DFT results

Calculations on Na3BrI2 (P1) (P1 order with 50% unlike pairs) with MACE-MPA-0 (machine-learned potential) yield a formation energy of -1.4 eV/atom. With PBEsol, we obtain for CaCrS2 (P4/nmm) a net magnetic moment of 0.9 μB/atom. Calculations on FeIrNbNi (#47) (-1.5% biaxial strain in the (001) plane) with PBEsol yield a net magnetic moment of 0.4 μB/atom. Calculations on C12H16NiO2Te8 (P-1) with rVV10 yield a density of states within about 0.4 eV of the Fermi level of 0.175 states/eV per atom. Calculations on AuRhZr (#107) with MACE-MPA-0 (machine-learned potential) yield a bulk modulus of 138 GPa. Calculations on HgISbSe2 (#12) with HSE06 yield a theoretical band gap of 1.8 eV. Calculations on AgLiSc2 (#63) with PBEsol yield a formation energy of -0.1 eV/atom. With r²SCAN, we obtain for O8ScTa2V (#3) (+3% biaxial strain in the (001) plane) a net magnetic moment of 0.2 μB/atom. With PBEsol, we obtain for Fe3Ni2Pd2 (#160) a density of states within about 0.2 eV of the Fermi level of 0.897 states/eV per atom, a spin polarisation near the Fermi level of -62.18 % and a largest spin moment on one atom of 2.778 μB. With HSE06, we obtain for ordered Pd2CuIn0.5Ga0.5 (#139) a theoretical band gap of 0.0 eV. Calculations on Fe6InSb (#123) (+3.6% biaxial strain in the (001) plane) with HSE06 (remark: doubtful) yield a volume of 15 Å³/atom. With TASK, we obtain for HKP (#1) a theoretical band gap of 3.8 eV. With r²SCAN, we obtain for F3Mn (#221) a volume of 14 Å³/atom. When F3Mn (C2/c) is measured, the volume is 12.55 Å³/atom (diffraction). Calculations on Mo2NiCo (P4/mmm) with r²SCAN (remark: doubtful) yield a density of 10.03 g/cm³, a mean distance to the nearest neighbour of 2.626 Å, a lattice constant a of 3.713 Å, a lattice constant c of 3.716 Å and a mean distance from the Ni site to its 12 nearest neighbours of 2.626 Å. With HSE06, we obtain for ordered Mg0.25Cd0.75S0.75Se0.25 (#42) a density of 5.464 g/cm³, a mean distance to the nearest neighbour of 2.686 Å, a lattice constant a of 7.717 Å, a lattice constant b of 10.94 Å and a lattice constant c of 15.46 Å. Calculations on As3B2Ga3N3Sb (#157) (at 1.5 GPa) with r²SCAN yield a density of states within about 0.4 eV of the Fermi level of 0.200 states/eV per atom. With r²SCAN, we obtain for CdHg3Se7Zn3 (#160) a density of 6.557 g/cm³, a mean distance to the nearest neighbour of 2.541 Å, a lattice constant a of 4.197 Å, a lattice constant c of 72.89 Å and a mean distance from the Se site to its 4 nearest neighbours of 2.585 Å. Calculations on GaLaLi (#194) with r²SCAN yield a formation energy of -0.4 eV/atom. Calculations on HfNi4Pt (#216) with r²SCAN yield a density of states within about 0.2 eV of the Fermi level of 0.894 states/eV per atom. Calculations on CdSnTe2 (P4/mmm) (on the lattice of PbSnTe2) with LDA yield an elastic constant C13 of 11.29 GPa, an elastic constant C33 of 70.44 GPa, an elastic constant C44 of 15.88 GPa, a Poisson's ratio (Hill average) of 0.228, a longitudinal speed of sound in a polycrystal of 3.048 km/s and a transverse speed of sound in a polycrystal of 1.810 km/s. Calculations on GaP2Zr6 (#189) with LDA yield a density of states within about 0.2 eV of the Fermi level of 0.398 states/eV per atom. With PBEsol, we obtain for CrRu2ZnN (P4/mmm) a net magnetic moment of 0.4 μB/atom. With HSEsol, we obtain for Co2Si (#225) a net magnetic moment of 0.2 μB/atom. Calculations on B20 CrGe (#198) with PBEsol yield a volume of 13 Å³/atom. Calculations on CoIr5Ta2 (#38) with PBEsol yield a volume of 14 Å³/atom. Calculations on Cs2TlAlCl6 (P4/mmm) with r²SCAN yield a volume of 33 Å³/atom. Calculations on ordered ScSe0.2S0.8 (#166) with PBEsol (remark: without LO-TO splitting) yield a highest zone-center phonon frequency of 337 cm-1. With HSE06, we obtain for GePtSr (#198) a theoretical band gap of 0.0 eV. Calculations on InGa7Te3Se5 (P3m1) (-1.5% biaxial strain in the (0001) plane) with GW (G0W0 from r2SCAN) yield a theoretical band gap of 1.1 eV. Calculations on IrRh4 (I4/m) with SCAN yield a theoretical band gap of 0.0 eV. With TM, we obtain for Ca2Te3Y (#164) a volume of 30 Å³/atom. With LDA, we obtain for AgI4Ni (#5) (+3% shear strain between [010] and [100]) a largest spin moment on one atom of 1.073 μB.